DFT results

According to optPBE-vdW, BaSr3Cd4Bi4S2 [Amm2] (at 1.5 GPa) has a mean atomic volume of 31.9 A^3/atom.
According to SevenNet-l3i5 (machine-learned potential), CeSi [Pnma] (under uniaxial strain of -0.8% in the [010] direction) has a mean atomic volume of 23.1 A^3/atom. As measured, unstrained CeSi (Pnma) has a volume of 24.42 Å³/atom (diffraction).
According to r2SCAN+D3(BJ), C6H8N2O3 [C2/c] (at 3 GPa) has a mean atomic volume of 7.7 A^3/atom. In experiments on C6H8N2O3 (C2/c) at ambient pressure, the volume is 9.15 Å³/atom (120 K, diffraction).
At the PET-OMat-S (machine-learned potential) level, CrFe3 [R-3m] shows a mean atomic volume of 11.4 A^3/atom.
At the r2SCAN+D3(BJ) level, SiSeS [Pccm] shows a mean atomic volume of 26.0 A^3/atom.
According to MACE-MPA-0 (machine-learned potential), DyPtSb [I-4m2] (under uniaxial strain of +2% in the [001] direction) has a mean atomic volume of 24.1 A^3/atom.
At the r²SCAN level, Hf4TeSe3 [C2] (+1.6% biaxial strain in the (010) plane) shows a mean atomic volume of 20.7 A^3/atom.
According to HSE06, kyanite (Al2SiO5) [P-1] (under uniaxial strain of -1.5% in the [010] direction) has a mean atomic volume of 9.1 A^3/atom. As measured, unstrained Al2SiO5 (P-1) has a volume of 9.19 Å³/atom (diffraction).
At the PBEsol level, HgCd3S2Se2 [R3m] shows a mean atomic volume of 26.7 A^3/atom.
According to LDA, PtAgCuAl [Pmmm] ((001) in-plane biaxial strain of +0.8%) has a mean atomic volume of 13.9 A^3/atom.
At the HSE06 level, PdAg2Sn4 [C2/m] shows a mean atomic volume of 22.4 A^3/atom.
According to r²SCAN, Y3GeN [Pm-3m] has a mean atomic volume of 20.9 A^3/atom.